Computed values

With r2SCAN+rVV10, we obtain for orthorhombic KSc4S6 (space group Cmcm, no. 63) a bulk modulus of 69 GPa.
Calculations on monoclinic Ta2Te3 (space group C2/m, no. 12) with r2SCAN+rVV10 yield a bulk modulus of 43 GPa.
With r²SCAN, we obtain for tetragonal RhPd3 (space group I4/mmm, no. 139) a bulk modulus of 197 GPa.
Calculations on orthorhombic Ti2ZnB2 (space group Cmmm, no. 65) with PBEsol yield a bulk modulus of 181 GPa.
With PBEsol, we obtain for tetragonal LaAg2Si2 (space group I4/mmm, no. 139) a bulk modulus of 106 GPa.
With r2SCAN+rVV10, we obtain for LiMg (space group Imma) a bulk modulus of 27 GPa.
Calculations on orthorhombic Th2Ni5Rh5 (space group Pmmm, no. 47) with r²SCAN yield a bulk modulus of 198 GPa.
With r2SCAN+rVV10, we obtain for monoclinic Ti6ON5 (space group C2/m, no. 12) a bulk modulus of 283 GPa.
Calculations on CdAs2 (space group Pna21) with r2SCAN+rVV10 yield a bulk modulus of 53 GPa.
With r²SCAN, we obtain for Hf3Cr2Ga6 (space group Pmmn) a bulk modulus of 112 GPa.
With r²SCAN, we obtain for Sr2Au3In6 (space group P-62m) a bulk modulus of 59 GPa.
With r²SCAN, we obtain for orthorhombic InAl4Sb5 (space group Imm2, no. 44) a bulk modulus of 53 GPa.
With r²SCAN, we obtain for orthorhombic sodium magnesium fluoride (space group Pnma, no. 62) a bulk modulus of 78 GPa. Measurements on it find a bulk modulus of 75.6 GPa (single crystal, Brillouin scattering).
With r²SCAN, we obtain for cubic LiMgIrAl (space group F-43m, no. 216) a bulk modulus of 114 GPa.
Calculations on PbPr2I2 (space group R-3m) with r2SCAN+rVV10 yield a bulk modulus of 23 GPa.
With r2SCAN+rVV10, we obtain for orthorhombic CaPtCu (space group Pnma, no. 62) a bulk modulus of 97 GPa.